## GaS (gallium monosulfide) (space group R-3m, rhombohedral), pressure: 4 GPa
rev-vdW-DF2 results
volume per atom: 20 Å³ per atom
measured: GaS (P63/mmc) at ambient pressure: volume 21.57 Å³/atom (diffraction)

## SnZrPb2O6 (space group P4mm, tetragonal)
GGA-PBEsol results
volume per atom: 14 Å³ per atom

## Ga4As3Sb (space group R3m, rhombohedral)
GGA-PBEsol results
volume per atom: 24 Å³ per atom

## PdPt2Ta (space group Pmmn, orthorhombic)
vdW-DF results
volume per atom: 16 Å³ per atom

## AlZnCo2Pd2Ti2 (space group P-4m2, tetragonal)
r²SCAN results
volume per atom: 13 Å³ per atom

## Bi2WO6 (space group C2/m), -3% biaxial strain in the (100) plane
GGA-PBEsol results
volume per atom: 13 Å³ per atom
measured: unstrained Bi2WO6 (C2/m): volume 14.40 Å³/atom (diffraction)

## BiCuAg (space group I4/mmm, tetragonal)
LDA results
volume per atom: 19 Å³ per atom

## CuAu7 (space group Fmmm, orthorhombic)
LDA results
volume per atom: 16 Å³ per atom

## LaAlSiO (space group P63mc), at 5 GPa
r²SCAN results
volume per atom: 19 Å³ per atom

## InS (indium(II) sulfide) (space group I4/mmm, tetragonal), pressure: 1.5 GPa
GGA-PBEsol results
volume per atom: 21 Å³ per atom
measured: InS (Pnnm) at ambient pressure: volume 23.29 Å³/atom (diffraction)

## ZnHf3O (space group Cmcm, orthorhombic)
HSE results
volume per atom: 16 Å³ per atom

## KNCO (space group R3m, rhombohedral)
HSE results
volume per atom: 20 Å³ per atom

## Ni9ScY2 (space group R-3m, rhombohedral), pressure: 1.5 GPa
GGA-PBEsol results
volume per atom: 13 Å³ per atom

## Ba4AgAuO6 (space group Cmcm)
r²SCAN results
volume per atom: 18 Å³ per atom
measured: volume 18.22 Å³/atom (diffraction)

## Ru2ScKO6 (space group P4/mmm, tetragonal), pressure: 6 GPa
GGA-PBEsol results
volume per atom: 11 Å³ per atom

## Hg2Cd2Te3S (space group P1, triclinic), -2% strain applied along the [001] axis
mBEEF results
volume per atom: 33 Å³ per atom